Calculated properties

Zr4Al2CN [P-3m1]
functional: PET-OMat-S (machine-learned potential)
remark: without LO-TO splitting
highest Γ-point phonon frequency: 575 cm-1

Au2CuSn3 [C2/m]
functional: MACE-MPA-0 (machine-learned potential)
remark: without LO-TO splitting
highest Γ-point phonon frequency: 179 cm-1

alpha-quartz GeO2
functional: rigid-ion Morse (force field)
remark: without LO-TO splitting
highest Γ-point phonon frequency: 1041 cm-1
expt.: highest zone-centre phonon = 960 cm⁻¹ (Raman)

orthorhombic La2Ti2O7 [Cmc21, #36], -1% (010) biaxial strain
functional: SevenNet-l3i5+D3(BJ) (machine-learned potential)
remark: without LO-TO splitting
highest Γ-point phonon frequency: 791 cm-1

cubic Mg2Sn [Fm-3m, #225], same cell size and shape as Mg2Pb
functional: PBE
remark: without LO-TO splitting
highest Γ-point phonon frequency: 194 cm-1
expt.: unstrained Mg2Sn (antifluorite, Fm-3m): highest zone-centre phonon = 221 cm⁻¹ (ceramic, 300 K, Raman spectroscopy)

L12 Ni3Ge [Pm-3m, #221]
functional: PBEsol
remark: without LO-TO splitting
highest Γ-point phonon frequency: 297 cm-1

hexagonal MoSeTe [P-6m2, #187]
functional: PET-OMat-S+D3(BJ) (machine-learned potential)
remark: without LO-TO splitting
highest Γ-point phonon frequency: 337 cm-1

trigonal In4Se3S [P3m1, #156]
functional: PET-OMat-S+D3(BJ) (machine-learned potential)
remark: without LO-TO splitting
highest Γ-point phonon frequency: 258 cm-1

rock-salt ScN, same cell size and shape as HfN
functional: LDA
remark: without LO-TO splitting
highest Γ-point phonon frequency: 293 cm-1
expt.: ScN (Fm-3m): highest zone-centre phonon = 340.7 cm⁻¹ (film, spectroscopic ellipsometry)

orthorhombic PtAg4 [Immm, #71]
functional: SevenNet-l3i5 (machine-learned potential)
remark: without LO-TO splitting
highest Γ-point phonon frequency: 148 cm-1

trigonal In2AlPSb2 [P3m1, #156], same cell size and shape as In2GaPSb2
functional: PBE
remark: without LO-TO splitting
highest Γ-point phonon frequency: 310 cm-1

tetragonal RuNiSi4 [P4/mmm, #123]
functional: PET-OMat-S (machine-learned potential)
remark: without LO-TO splitting
highest Γ-point phonon frequency: 373 cm-1

CuPt-ordered InGaSb2
functional: MACE-MPA-0 (machine-learned potential)
remark: without LO-TO splitting
highest Γ-point phonon frequency: 194 cm-1

monoclinic VFe5Sn2Ge2 [Cm, #8]
functional: MACE-MPA-0 (machine-learned potential)
remark: without LO-TO splitting
highest Γ-point phonon frequency: 215 cm-1

trigonal InGaN2 [P3m1, #156], -1% (10-10) biaxial strain
functional: PET-OMat-S (machine-learned potential)
remark: without LO-TO splitting
highest Γ-point phonon frequency: 633 cm-1

cubic AgGaC [F-43m, #216]
functional: PBEsol
remark: without LO-TO splitting
highest Γ-point phonon frequency: 163 cm-1